DFT results

Calculations on PdFeMn in I4mm, No. 107 with GGA-PBEsol (remark: not the ground state) yield a Poisson's ratio from the Hill-averaged bulk and shear moduli of 0.319, a longitudinal sound velocity v_l (polycrystalline) of 5.290 km/s, a transverse sound velocity v_t of the polycrystalline aggregate of 2.728 km/s and a Debye characteristic temperature from elastic data of 383.6 K.

With GGA-PBEsol, we obtain for Ba2MgSeO6 in Fm-3m a Poisson's ratio from the Hill-averaged bulk and shear moduli of 0.242, a longitudinal sound velocity v_l (polycrystalline) of 6.105 km/s, a transverse sound velocity v_t of the polycrystalline aggregate of 3.563 km/s and a Debye characteristic temperature from elastic data of 507.4 K.

Calculations on Mo2PtAu in Cmmm with GGA-PBEsol yield a Poisson's ratio from the Hill-averaged bulk and shear moduli of 0.303, a longitudinal sound velocity v_l (polycrystalline) of 5.259 km/s, a transverse sound velocity v_t of the polycrystalline aggregate of 2.798 km/s and a Debye characteristic temperature from elastic data of 374.4 K.

With GGA-PBEsol, we obtain for AgNa2AsS4 in I-4, No. 82 (remark: doubtful: two programs disagree under PBEsol) a Poisson's ratio from the Hill-averaged bulk and shear moduli of 0.351, a transverse sound velocity v_t of the polycrystalline aggregate of 1.768 km/s and a Debye characteristic temperature from elastic data of 209.2 K.

Calculations on ZnMn4Hf in F-43m, No. 216 with MACE-MPA-0 (machine-learned potential) yield a Poisson's ratio from the Hill-averaged bulk and shear moduli of 0.313, a longitudinal sound velocity v_l (polycrystalline) of 4.930 km/s, a transverse sound velocity v_t of the polycrystalline aggregate of 2.572 km/s and a Debye characteristic temperature from elastic data of 362.3 K.

Calculations on TiFeCoAl in F-43m with r²SCAN yield a Poisson's ratio from the Hill-averaged bulk and shear moduli of 0.210, a longitudinal sound velocity v_l (polycrystalline) of 7.845 km/s, a transverse sound velocity v_t of the polycrystalline aggregate of 4.751 km/s and a Debye characteristic temperature from elastic data of 683.8 K.

Calculations on Zr3ScN in Pm-3m, No. 221 with r²SCAN yield a Poisson's ratio from the Hill-averaged bulk and shear moduli of 0.284, a longitudinal sound velocity v_l (polycrystalline) of 6.081 km/s, a transverse sound velocity v_t of the polycrystalline aggregate of 3.341 km/s and a Debye characteristic temperature from elastic data of 415.0 K.

With HSE, we obtain for AlOsMoLi in F-43m, No. 216 a Poisson's ratio from the Hill-averaged bulk and shear moduli of 0.285, a longitudinal sound velocity v_l (polycrystalline) of 5.994 km/s, a transverse sound velocity v_t of the polycrystalline aggregate of 3.285 km/s and a Debye characteristic temperature from elastic data of 457.1 K.

Calculations on AuTe2S in Cm, No. 8 with GGA-PBEsol yield a Poisson's ratio from the Hill-averaged bulk and shear moduli of 0.366, a longitudinal sound velocity v_l (polycrystalline) of 2.649 km/s, a transverse sound velocity v_t of the polycrystalline aggregate of 1.219 km/s and a Debye characteristic temperature from elastic data of 140.0 K.

Calculations on AlGaCuTi in Pmmm, No. 47 with GGA-PBEsol yield a Poisson's ratio from the Hill-averaged bulk and shear moduli of 0.246, a longitudinal sound velocity v_l (polycrystalline) of 6.210 km/s, a transverse sound velocity v_t of the polycrystalline aggregate of 3.603 km/s and a Debye characteristic temperature from elastic data of 492.6 K.

With DFT-LDA, we obtain for IrTaSi in F-43m, No. 216 a Poisson's ratio from the Hill-averaged bulk and shear moduli of 0.331, a longitudinal sound velocity v_l (polycrystalline) of 5.218 km/s, a transverse sound velocity v_t of the polycrystalline aggregate of 2.625 km/s and a Debye characteristic temperature from elastic data of 341.4 K.

With r²SCAN, we obtain for V2W in Fd-3m, No. 227 a Poisson's ratio from the Hill-averaged bulk and shear moduli of 0.323, a longitudinal sound velocity v_l (polycrystalline) of 5.848 km/s, a transverse sound velocity v_t of the polycrystalline aggregate of 2.991 km/s and a Debye characteristic temperature from elastic data of 413.0 K.

With DFT-LDA, we obtain for Sc3MgO in Pm-3m, No. 221 a Poisson's ratio from the Hill-averaged bulk and shear moduli of 0.214, a longitudinal sound velocity v_l (polycrystalline) of 7.480 km/s, a transverse sound velocity v_t of the polycrystalline aggregate of 4.511 km/s and a Debye characteristic temperature from elastic data of 579.0 K.

Calculations on zinc-blende MgSe in F-43m, No. 216 with PET-OMAD-S (machine-learned potential) yield a Poisson's ratio from the Hill-averaged bulk and shear moduli of 0.383, a longitudinal sound velocity v_l (polycrystalline) of 4.244 km/s, a transverse sound velocity v_t of the polycrystalline aggregate of 1.845 km/s and a Debye characteristic temperature from elastic data of 209.1 K.

With GGA-PBEsol, we obtain for MnMgO2 in P4/mmm, No. 123 (remark: not the ground state) a Poisson's ratio from the Hill-averaged bulk and shear moduli of 0.263, a longitudinal sound velocity v_l (polycrystalline) of 6.983 km/s, a transverse sound velocity v_t of the polycrystalline aggregate of 3.961 km/s and a Debye characteristic temperature from elastic data of 611.3 K.

Calculations on P-AlTi3C with r²SCAN yield a Poisson's ratio from the Hill-averaged bulk and shear moduli of 0.228, a longitudinal sound velocity v_l (polycrystalline) of 8.541 km/s, a transverse sound velocity v_t of the polycrystalline aggregate of 5.067 km/s and a Debye characteristic temperature from elastic data of 685.0 K. Measurements on it find a Poisson's ratio of 0.25 (powder).

With r²SCAN, we obtain for rock-salt ScP in Fm-3m a Poisson's ratio from the Hill-averaged bulk and shear moduli of 0.224, a longitudinal sound velocity v_l (polycrystalline) of 7.635 km/s, a transverse sound velocity v_t of the polycrystalline aggregate of 4.554 km/s and a Debye characteristic temperature from elastic data of 563.7 K.

Calculations on SnInAg2 in Amm2, No. 38 with GGA-PBEsol yield a Poisson's ratio from the Hill-averaged bulk and shear moduli of 0.381, a longitudinal sound velocity v_l (polycrystalline) of 3.319 km/s, a transverse sound velocity v_t of the polycrystalline aggregate of 1.455 km/s and a Debye characteristic temperature from elastic data of 177.6 K.

Calculations on IrGe in P213, No. 198 with HISS yield a Poisson's ratio from the Hill-averaged bulk and shear moduli of 0.380, a longitudinal sound velocity v_l (polycrystalline) of 4.702 km/s, a transverse sound velocity v_t of the polycrystalline aggregate of 2.071 km/s and a Debye characteristic temperature from elastic data of 288.1 K. In experiments on IrGe (orthorhombic MnP-type, Pnma), the Debye temperature is 158 K (ceramic, calorimetric, low-temperature specific heat fit below 6 K).

Calculations on PtTiBa2O6 in Fm-3m, No. 225 with GGA-PBEsol yield a Poisson's ratio from the Hill-averaged bulk and shear moduli of 0.274, a longitudinal sound velocity v_l (polycrystalline) of 6.200 km/s, a transverse sound velocity v_t of the polycrystalline aggregate of 3.457 km/s and a Debye characteristic temperature from elastic data of 492.1 K.

With GGA-PBEsol, we obtain for pyrite-type SiO2 a Poisson's ratio from the Hill-averaged bulk and shear moduli of 0.220, a longitudinal sound velocity v_l (polycrystalline) of 11.85 km/s, a transverse sound velocity v_t of the polycrystalline aggregate of 7.101 km/s and a Debye characteristic temperature from elastic data of 1202 K. Experimentally, SiO2 (alpha-quartz, P3121) has a Debye temperature of 572 K (single crystal, 298 K, from elastic constants). Experimentally, SiO2 (amorphous) has a Poisson's ratio of 0.17. Experimentally, SiO2 (amorphous, fused quartz) has a transverse speed of sound of 3764 m/s. Experimentally, SiO2 (quartz, P3121) has a longitudinal speed of sound of 6.06 km/s (average for zero-porosity isotropic aggregate).

Calculations on MoNbB2 in Amm2, No. 38 with GGA-PBEsol yield a Poisson's ratio from the Hill-averaged bulk and shear moduli of 0.224, a longitudinal sound velocity v_l (polycrystalline) of 8.374 km/s, a transverse sound velocity v_t of the polycrystalline aggregate of 4.997 km/s and a Debye characteristic temperature from elastic data of 748.2 K.

With r²SCAN, we obtain for Ga2Sc6N in Fm-3m, No. 225 a Poisson's ratio from the Hill-averaged bulk and shear moduli of 0.234, a longitudinal sound velocity v_l (polycrystalline) of 6.164 km/s, a transverse sound velocity v_t of the polycrystalline aggregate of 3.633 km/s and a Debye characteristic temperature from elastic data of 450.2 K.

With GGA-PBEsol, we obtain for Sc3SiC in Pm-3m, No. 221 a Poisson's ratio from the Hill-averaged bulk and shear moduli of 0.183, a longitudinal sound velocity v_l (polycrystalline) of 8.330 km/s, a transverse sound velocity v_t of the polycrystalline aggregate of 5.190 km/s and a Debye characteristic temperature from elastic data of 664.6 K.